Benchmark for quaternary Heusler VMnCoAl (F-43m)

Lattice constant a
- calculated, DFT (PBE): 5.733 Å
- lab: 5.805 Å (powder, room-temperature XRD refinement)
- lab: 5.804 Å (Y structure, powder, 300 K, XRD Rietveld refinement)